{"formula": "NiSi2", "sg": "I4/mcm", "xc": "r2SCAN meta-GGA", "energy of formation [eV/atom]": -0.15, "lab value": "NiSi2 (Fm-3m): formation enthalpy = -87.7 kJ/mol (thermochemical value of Oelsen and Samson-Himmelstjerna)"}
{"formula": "tetragonal LaSi₂NbO₈", "sg": "I-4m2", "xc": "r2SCAN meta-GGA", "volume [Å³/atom]": 11.9}
{"formula": "monoclinic VSnS₄", "sg": "P2/m", "case": "nanosheet, 1L", "xc": "PBE+D3(BJ)", "energy of formation [eV/atom]": -0.54}
{"formula": "trigonal Li₂HfF₆ (lithium hexafluorohafnate)", "sg": "P-31m", "case": "(11-20) facet, 7.5 Å thin film", "xc": "DFT (PBE)", "electron affinity [eV]": 3.11}